Computed values

Q: What does DFT-HSE06 give for Ge3SbTe6 (P21/m)?
A: The calculated VBM–CBM gap is 0.00 eV.

Q: What does DFT-HSE06 give for AgIrSbO6 (P-31c)?
A: The calculated VBM–CBM gap is 0.35 eV.

Q: What does r2SCAN+U give for CsMnPuF6 (P312)?
A: The calculated VBM–CBM gap is 2.17 eV.

Q: What does r2SCAN+rVV10 give for Sr2VS4 (P21/m)?
A: The calculated VBM–CBM gap is 0.35 eV.

Q: What does DFT-HSE06 give for C5H9N2O8Tb (C2221) (remark: 4f levels left out)?
A: The calculated VBM–CBM gap is 6.37 eV.

Task: estimate the DFT-HSE06 result for Ag7ScF12 (R-3).
Answer: calculated VBM–CBM gap 0.00 eV

Q: What does DFT-HSE06 give for Rb2CuScBr6 (Fm-3m)?
A: The calculated VBM–CBM gap is 3.50 eV.

Q: What does DFT-HSE06 give for TiW2Se2S4 (P3m1)?
A: The calculated VBM–CBM gap is 0.18 eV.

Q: What does DFT-HSE06 give for Sm2USe5 (Pnma) (remark: 4f levels left out)?
A: The calculated VBM–CBM gap is 1.44 eV.

Task: estimate the DFT-HSE06 result for Cs2RuTe3O12 (R-3m).
Answer: calculated VBM–CBM gap 2.13 eV

Task: estimate the DFT-HSE06 result for SrSnOSe (Pnma).
Answer: calculated VBM–CBM gap 2.04 eV

Task: estimate the r2SCAN+rVV10 result for BaSr2As (R3m).
Answer: calculated VBM–CBM gap 0.00 eV

Task: estimate the DFT-HSE06 result for BaLaRhO4 (I4mm).
Answer: calculated VBM–CBM gap 1.55 eV

Q: What does DFT-HSE06 give for MgAl2O4 spinel?
A: The calculated VBM–CBM gap is 7.18 eV.

Task: estimate the DFT-HSE06 result for SrCCl (C2/m).
Answer: calculated VBM–CBM gap 5.09 eV

Q: What does DFT-HSE06 give for InRhF6 (R-3)?
A: The calculated VBM–CBM gap is 4.00 eV.

Q: What does DFT-HSE06 give for C7H19Cl2CuN3 (P-1)?
A: The calculated VBM–CBM gap is 3.38 eV.

Task: estimate the DFT-HSE06 result for TlIn2GaBr4 (P2/m).
Answer: calculated VBM–CBM gap 1.77 eV

Q: What does DFT-HSE06 give for ZrTiO4 (P21/c)?
A: The calculated VBM–CBM gap is 3.71 eV.
In the lab, ZrTiO4 (alloy, Pbcn) shows a band gap of 3.65 eV (diffuse reflectance at room temperature).

Task: estimate the r2SCAN+rVV10 result for BiUS4 (P2/m).
Answer: calculated VBM–CBM gap 1.11 eV

Q: What does DFT-HSE06 give for CsRbH2 (P4/mmm)?
A: The calculated VBM–CBM gap is 3.05 eV.

Q: What does DFT-r2SCAN give for BaCuAl (Pnma)?
A: The calculated VBM–CBM gap is 0.00 eV.

Q: What does DFT-HSE06 give for Pb3SnTe4 (Pmn21)?
A: The calculated VBM–CBM gap is 1.12 eV.

Q: What does DFT-HSE06 give for UNF (P4/nmm)?
A: The calculated VBM–CBM gap is 2.44 eV.